Computed values

r²SCAN predicts that the (110) surface of HgBeTe2 [I-42d] has a γ$_{surf}$ of 0.3 J/m^2.
Boltzmann transport at a constant relaxation time (r²SCAN's bands fitted to HSE06's, with spin-orbit coupling) gives the scandium tungsten boride ScWB$_{4}$ [Cmmm] (temperature: 600, bands: hse06, doping: 20) an n-type Seebeck coefficient S (CRTA, n = 10²⁰ cm⁻³, T = 600 K) of -67 μV K⁻¹, an electron m*$_{cond}$ at n = 10²⁰ cm⁻³ and 600 K of 0.20 m_e, a complexity factor N$_{v}$*K* at an electron doping level of 10²⁰ cm⁻³ and T = 600 K of 7.8, a constant-relaxation-time thermoelectric power for 10²⁰ holes/cm³ at 600 K of -26 μV K⁻¹, a transport effective mass of holes for p = 10²⁰ cm⁻³ at 600 K of 0.50 m_e and a Fermi surface complexity factor at 600 K for a hole concentration of 10²⁰ cm⁻³ of 4.1.
perturbation theory (r²SCAN) predicts that ZnGaON [Pmc21] has a high-frequency dielectric constant used as input to AMSET of 5.1.
r²SCAN gives the lithium vanadium ruthenium silicide LiVRuSi [P4/nmm] a heat of formation of -0.4 eV per atom.
HSE gives the lithium oxide LiO [C2/m] a computed smallest direct band-gap energy E$_{g}$,dir of 1.12 eV. In the lab, LiO (P63/mmc) shows an optical gap of 3.0 eV (powder, 295 K, UV/Vis diffuse reflectance).
HSE predicts that the beryllium sulfide BeS [P6$_{3}$/mmc] has a computed smallest direct band-gap energy E$_{g}$,dir of 4.44 eV, a density of 2.80 g/cc and an E$_{compound}$ − E$_{competing}$ phases of 555 meV atom⁻¹. Experiment gives BeS (ZnS type, F-43m) a density of 2.36 g/cm³.
r²SCAN+rVV10 gives Mo2SiSe2S4 [P-3m1] (temperature: 300) a maximum over directions of the lattice thermal conductivity (LTC) at 300 K using r²SCAN with a dispersion correction of 55.7 W/(m·K), an isotropic average of the lattice thermal conductivity tensor at 300 K without isotopic disorder (phonon Boltzmann equation, r2SCAN meta-GGA) of 41.39 W/(m·K), a fractional four-phonon contribution to the inverse lifetime of heat-carrying phonons at 300 K from Boltzmann transport theory at the r2SCAN level of 2.2 %, a κ-weighted median phonon MFP (r2SCAN, BTE, 300 K) of 116.6 nm, an a-axis lattice thermal conductivity at 300 K (r2SCAN, phonon BTE) of 55.73 W/(m·K) and a b-axis κ$_{l}$ at T = 300 K obtained by solving the BTE with the r²SCAN functional of 55.73 W/(m·K).
r²SCAN+D4 predicts that Y2HPO2 [Cmcm] has a heat of formation of -2.6 eV per atom.